Simulation summary

With MS2, we obtain for YbReMnSb₂ (P3m1) (remark: doubtful) an atomic volume of 22.3 Å^3/atom.
Calculations on Pb3Cd2Se5 (C2/m) (-1% biaxial strain in the (001) plane) with MACE-MPA-0 (machine-learned potential) yield an atomic volume of 27.3 Å^3/atom.
Calculations on SnGe5N8 (Pm) (-2.4% biaxial strain in the (001) plane) with DFT-PBEsol yield an atomic volume of 12.6 Å^3/atom.
With PW91, we obtain for IrTe2 (C2/m) (+1% biaxial strain in the (001) plane) an atomic volume of 25.2 Å^3/atom. In the lab, unstrained IrTe2 (C2) shows a volume of 23.77 Å³/atom (100 K, diffraction).
Calculations on GeBi₃SbSe₇ (P3m1) with rev-vdW-DF2 yield an atomic volume of 27.4 Å^3/atom.
Calculations on PbPdO2 (Imma) (-0.75% uniaxial strain along [001]) with PET-OMat-S (machine-learned potential) yield an atomic volume of 15.7 Å^3/atom. As measured, unstrained PbPdO2 (Imma) has a volume of 15.05 Å³/atom (diffraction).
With SevenNet-0 (machine-learned potential), we obtain for Ti₄AlSiC₂ (Pm) (P = 5 GPa) an atomic volume of 12.8 Å^3/atom.
With DFT-PBE, we obtain for Fe₇Co₆Ni (P2/m) an atomic volume of 11.5 Å^3/atom.
Calculations on Ga3AlP2As2 (Fmm2) with DFT-PBEsol yield an atomic volume of 21.8 Å^3/atom.
Calculations on monoclinic AlNbO₄ (uniaxially strained by -2.4% along [100]) with MACE-MPA-0 (machine-learned potential) yield an atomic volume of 12.2 Å^3/atom.
With DFT-PBEsol, we obtain for CsCl-type CoFe an atomic volume of 11.0 Å^3/atom. As measured, it has a volume of 11.66 Å³/atom (diffraction).
With MACE-MPA-0 (machine-learned potential), we obtain for NiPtS₂ (P-3m1) an atomic volume of 15.1 Å^3/atom.
With MACE-MPA-0+D3(BJ) (machine-learned potential), we obtain for 8H-SiC (P63mc) (+0.75% uniaxial strain along [11-20]) an atomic volume of 10.4 Å^3/atom. When unstrained SiC (8-layer polytype, P63mc) is measured, the volume is 10.34 Å³/atom (diffraction).
With PET-MAD-S 1.6 (machine-learned potential), we obtain for HfTiTaN₃ (P3m1) an atomic volume of 10.6 Å^3/atom.
With DFT-r2SCAN, we obtain for C15 ZrMn₂ (Fd-3m) (remark: doubtful) an atomic volume of 14.8 Å^3/atom.
With PET-OMat-S (machine-learned potential), we obtain for PbCdSeTe (Pmm2) an atomic volume of 38.5 Å^3/atom.
With DFT-PBE, we obtain for HfZrS₄ (P4/nbm) an atomic volume of 20.6 Å^3/atom.
With PBE+D3(BJ), we obtain for InGa5Se6 (Cm) an atomic volume of 25.2 Å^3/atom.
Calculations on MgZnO₂ (Pm) with DFT (LDA) yield an atomic volume of 11.6 Å^3/atom.
Calculations on GeSn₉ (R3m) with MACE-MPA-0 (machine-learned potential) yield an atomic volume of 34.5 Å^3/atom.
With DFT (LDA), we obtain for 2H-MoTe2 (P63/mmc) (at 0.5 GPa) an atomic volume of 23.9 Å^3/atom. As measured, MoTe2 (P63/mmc) at ambient pressure has a volume of 24.96 Å³/atom (diffraction).
With rigid-ion Morse (force field), we obtain for ZnSnO3 (R32) (-1.2% biaxial strain in the (0001) plane) an atomic volume of 11.0 Å^3/atom.
Calculations on AgAl4 (P-6m2) (-1% biaxial strain in the (11-20) plane) with DFT-PBEsol yield an atomic volume of 16.2 Å^3/atom.
With RPBE, we obtain for Cd4SSe3 (Cm) an atomic volume of 29.5 Å^3/atom.
With PET-OMAD-S (machine-learned potential), we obtain for GeSiN2O (P21) (-0.75% biaxial strain in the (100) plane) an atomic volume of 12.8 Å^3/atom.
Calculations on Fe₄Co₃ (R3) (P = 10 GPa) with DFT-PBE yield an atomic volume of 10.0 Å^3/atom.
With DFT-PBE, we obtain for fcc Ca (Fm-3m) an atomic volume of 42.2 Å^3/atom. In experiments on it, the volume is 43.34 Å³/atom (diffraction).
Calculations on InGaAlN3 (Cm) with DFT-PBE yield an atomic volume of 12.7 Å^3/atom.
With CHGNet 0.3.0 (machine-learned potential), we obtain for PtNiSi₂ (Pmn2₁) (uniaxially strained by -3% along [010]) an atomic volume of 13.9 Å^3/atom.
Calculations on hcp Li (P63/mmc) with PET-MAD-S 1.6 (machine-learned potential) yield an atomic volume of 21.1 Å^3/atom. Measurements on it find a volume of 21.34 Å³/atom (78 K, diffraction).
With DFT-PBE, we obtain for Hf₃GeO₈ (Cmmm) an atomic volume of 10.7 Å^3/atom.
With MS2, we obtain for InAlP₂ (P-4m2) (uniaxially strained by +0.5% along [110]) an atomic volume of 22.9 Å^3/atom.